Formula & Space group & System & Theory & Remark & Result & experiment \\
\hline
Cr3 Sb8 W1 & P422 & - & r2SCAN+SOC & - & net magnetic moment μ 0.80 μB per atom & - \\
O1 S3 Sr4 & C2/m & - & PET-MAD-S 1.6 (machine-learned potential) & - & incompressibility 53 GPa & - \\
Al2Se2ClBr & Cm & - & HSE06+D3 & - & calculated smallest valence-to-conduction band gap at the same k-point 4.452 eV & - \\
3R-tungsten(IV) sulfide & - & +1.2% uniaxial strain along [1-100] & r2SCAN+D3(BJ) & doubtful: the differences between the cells may be largely numerical noise or rounding & c-axis κ$_{lat}$ at 300 K 3.296 W m-1 K-1 & unstrained WS2 (P63/mmc): thermal conductivity 2.9 W/(m K) (along c, 295 K, frequency-domain thermoreflectance) \\
Ti3Mo5 & P4mm & - & GGA-PBEsol & - & incompressibility 196 GPa & - \\
C49-titanium disilicide & - & - & PBEsol+DMFT & - & maximum PM-phase persistent d-shell moment 0.087 Bohr magnetons; maximum short-time (τ = 0) d-shell moment 1.633 Bohr magnetons; quasiparticle mass renormalisation 1.101 & - \\
Mg1 Rh5 & P$\bar{6}$2m & - & LDA & doubtful: it includes the strain energy of another functional's geometry & formation energy per atom -0.08 eV per atom & - \\
ordered In$_{0.5}$Ga$_{0.5}$Sb$_{0.5}$As$_{0.5}$ & P4/nmm & - & r²SCAN & - & cell volume per atom 23.9 A^3/atom & - \\
ordered GaP$_{0.25}$Sb$_{0.75}$ & Cm & - & GGA-PBEsol & - & lowest zone-center optical phonon frequency (negative if imaginary) 36.78 cm^-1 & - \\
C1 Pb2 Si1 & P3m1 & - & HSE & - & formation energy per atom 0.72 eV per atom & - \\
C1 Ca1 P2 & R$\bar{3}$m & - & MS2 & - & cell volume per atom 27.1 A^3/atom & - \\
Ag1 F8 Sr2 Y1 & I4/mmm & - & r²SCAN & - & calculated smallest valence-to-conduction band gap at the same k-point 3.872 eV & - \\
ScInN2 & R-3m & - & PET-OMAD-S (machine-learned potential) & without LO-TO splitting & maximum zone-center phonon frequency (no LO-TO splitting) 570 cm^-1 & - \\
Cu1 Ir2 Ta1 & I4/mmm & -0.8% biaxial strain in the (001) plane & GGA-PBEsol & - & cell volume per atom 14.2 A^3/atom & - \\
Ag1 Fe1 O6 Sr2 & R$\bar{3}$ & - & GGA-PBEsol & - & net magnetic moment μ 0.35 μB per atom & - \\
Ni2 Pd1 Se4 & Cmmm & - & r²SCAN & - & volumetric mass density 7.104 g/cc; mean nearest-neighbour (NN) spacing 2.495 Å; unit-cell parameter a 6.989 Å; lattice parameter b 10.03 Å; unit-cell parameter c 3.601 Å; average first-shell bond length around the Se site 2.503 Å & - \\